Calculated properties

Measurements on In0.5Ga0.5P (alloy, F-43m) find a highest zone-centre phonon of 372 cm⁻¹ (infrared transmission). CuAu-type In0.5Ga0.5P was studied in LDA (remark: without LO-TO splitting), where its highest zone-center phonon frequency equals 347 cm-1.